{"formula": "lithium strontium phosphide (LiSrP)", "sg": "P-6m2", "case": "biaxially strained by +1.2% in the (11-20) plane", "xc": "r2SCAN meta-GGA", "lowest optical phonon at the zone centre (negative if imaginary) [cm⁻¹]": 121.6}
{"formula": "In5As4Sb", "sg": "I-4m2", "xc": "AM05", "energy of formation [eV per atom]": -0.18}
{"formula": "In2P2S2TeSe5", "sg": "P1", "xc": "PET-OMAD-S+D3(BJ) (machine-learned potential)", "volume [Å³ per atom]": 25.0}
{"formula": "SbF3", "sg": "Cmcm", "xc": "r2SCAN+D3(BJ)", "calculated band gap [eV]": 4.32, "experiment": "SbF3 (Ama2): optical gap = 4.3 eV (UV-vis-NIR absorption edge)"}